Computed values

alpha-N in Pa-3, #205, at 1.5 GPa; rVV10; computed bandgap 6.6 eV; vs lab value: N2 (Pa-3): optical gap 8.5 eV (film, 6 K, VUV absorption)
CdHgTe3Zn in Pmm2, #25; PBEsol+D3(BJ) (remark: doubtful: the gap is so narrow that the bands may be crossed or inverted); computed bandgap 0.1 eV